{"compound": "Rb₂LiBi", "space_group": "Cmcm, orthorhombic", "system": "under biaxial strain of +1% in the (001) plane", "method": "DFT-LDA", "volume [Å³/atom]": 38.1}
{"compound": "BaTlO6I", "space_group": "P312", "method": "r2SCAN+D3(BJ)-ATM", "lowest optical phonon at the zone centre (negative if imaginary) [cm⁻¹]": 57.52, "mean electronic relative permittivity": 3.527, "long-wavelength refractive index (mean over directions)": 1.878}
{"compound": "Hg2Zn3S2Te3", "space_group": "R3m", "method": "PET-OMat-S (machine-learned potential)", "remark": "without LO-TO splitting", "highest zone-center phonon frequency [cm-1]": 299}
{"compound": "Mo3WGe8", "space_group": "Immm", "method": "r2SCAN meta-GGA", "density of states within about 0.4 eV of the Fermi level [states/eV per atom]": 0.206, "highest zone-centre vibration of the computed cell [cm⁻¹]": 265.6, "energy of mixing from WGe2 and MoGe2 in the I4/mmm structure [meV/atom]": -1.220}
{"compound": "Al4BAs5", "space_group": "R3m", "method": "GGA-PBEsol", "mean electron effective mass [m_e]": 0.10}
{"compound": "SrSiN2", "space_group": "I-42d", "method": "mBEEF", "calculated smallest direct gap [eV]": 4.159, "experimental value": "SrSiN2 (P21/c): band gap = 4.2 eV (powder, diffuse reflectance)"}
{"compound": "RbAuH₂", "space_group": "R3̄m, rhombohedral", "method": "GGA-PBEsol", "volume [Å³/atom]": 24.2}
{"compound": "Sc₂O₂S", "space_group": "P3̄m1, trigonal", "system": "under uniaxial strain of -3% in the [0001] direction", "method": "GGA-PBEsol", "lowest optical phonon at the zone centre (negative if imaginary) [cm⁻¹]": 200.4, "mean lattice thermal conductivity at 300 K [W/(m K)]": 17.20, "lattice thermal conductivity across the c axis at 300 K [W/(m K)]": 18.44, "lattice thermal conductivity along the c axis at 300 K [W/(m K)]": 14.73, "mean lattice thermal conductivity at 300 K with a single isotope of each element [W/(m K)]": 17.34}
{"compound": "Ba2TiS2Te2", "space_group": "I4/mmm", "system": "on the lattice of Ba2ZrS2Te2", "method": "PBEsol+DMFT", "largest lasting moment of a d shell in the paramagnet [μB]": 0.072, "largest instantaneous moment of a d shell [μB]": 1.475, "mass enhancement of the quasiparticles": 1.063}
{"compound": "BaYO₂Cl", "space_group": "P4mm, tetragonal", "method": "r2SCAN meta-GGA", "remark": "without LO-TO splitting", "highest zone-center phonon frequency [cm-1]": 435}
{"compound": "V₃Ni₂", "space_group": "I4/mmm, tetragonal", "system": "under uniaxial strain of +2% in the [001] direction", "method": "PET-OMat-S (machine-learned potential)", "lowest optical phonon at the zone centre (negative if imaginary) [cm⁻¹]": 108.8}
{"compound": "Rb2ZrCl2I4", "space_group": "C2/m", "method": "rMS-RPBEl", "remark": "doubtful", "mean electron effective mass [m_e]": 1.77}
{"compound": "LiAgGa₂S₄", "space_group": "I4̄, tetragonal", "method": "GGA-PBEsol", "elastic constant C13 [GPa]": 49.41, "elastic constant C33 [GPa]": 73.25, "elastic constant C44 [GPa]": 31.23, "Poisson's ratio (Hill average)": 0.328, "longitudinal speed of sound in a polycrystal [km/s]": 4.730, "transverse speed of sound in a polycrystal [km/s]": 2.392}
{"compound": "K₂Li₂SeTe", "space_group": "P4mm, tetragonal", "system": "under uniaxial strain of +2.4% in the [110] direction", "method": "mBEEF", "energy relative to the unstrained cell [meV/atom]": 1.896, "uniaxial stress, positive in tension [GPa]": 1.048}
{"compound": "NaYOsH₆", "space_group": "F4̄3m, cubic", "method": "PET-MAD-S 1.6 (machine-learned potential)", "shear modulus (Hill average) [GPa]": 42.07, "Young's modulus (Hill average) [GPa]": 104.7, "elastic constant C11 [GPa]": 129.2, "elastic constant C12 [GPa]": 37.85, "elastic constant C44 [GPa]": 39.81, "Poisson's ratio (Hill average)": 0.244}
{"compound": "Sn2S3Se", "space_group": "P-1", "system": "+1.6% biaxial strain in the (100) plane, other dimensions held", "method": "rVV10", "remark": "without LO-TO splitting", "highest zone-center phonon frequency [cm-1]": 290}
{"compound": "BaAuZn₂Ga", "space_group": "I4mm, tetragonal", "method": "GGA-PBEsol", "density of states within about 0.2 eV of the Fermi level [states/eV per atom]": 0.550, "shear modulus (Hill average) [GPa]": 14.54, "Young's modulus (Hill average) [GPa]": 40.49, "elastic constant C11 [GPa]": 108.7, "elastic constant C12 [GPa]": 22.86, "elastic constant C13 [GPa]": 55.08}
{"compound": "Cr2Mn3Al", "space_group": "P4/mmm", "system": "+3% biaxial strain in the (001) plane", "method": "HSE06 hybrid DFT", "lowest optical phonon at the zone centre (negative if imaginary) [cm⁻¹]": 112.5}
{"compound": "GdGa₃O₆", "space_group": "R3, rhombohedral", "system": "under uniaxial strain of -1.2% in the [0001] direction", "method": "PET-OMat-S (machine-learned potential)", "lowest optical phonon at the zone centre (negative if imaginary) [cm⁻¹]": 121.9}
{"compound": "La2PtPdP2", "space_group": "P-6m2", "method": "PET-OMat-S (machine-learned potential)", "remark": "without LO-TO splitting", "highest zone-center phonon frequency [cm-1]": 262}
{"compound": "PbLa₂SnO₆", "space_group": "R3, rhombohedral", "method": "GGA-PBEsol", "bulk modulus [GPa]": 96}
{"compound": "β-PtO₂", "method": "HSE06 hybrid DFT", "lattice constant a [Å]": 4.531, "lattice constant b [Å]": 4.495, "lattice constant c [Å]": 3.123, "density [g/cm³]": 11.86, "mean distance to the nearest neighbour [Å]": 1.990, "shortest distance from O to its first shell of neighbours [Å]": 1.990, "experimental value": "a = 4.484, b = 4.539, c = 3.136 Å (experimental value quoted from Range et al. 1987, on the paper's own axes); PtO2 (phase not stated): density = 10200 kg/m³ (298 K)"}
{"compound": "In₂GaAl₃P₆", "space_group": "P31m, trigonal", "method": "r2SCANh", "volume [Å³/atom]": 22.0}
{"compound": "CuP₂", "space_group": "P2₁/c, monoclinic", "method": "HSE06 hybrid DFT", "calculated smallest direct gap [eV]": 1.588}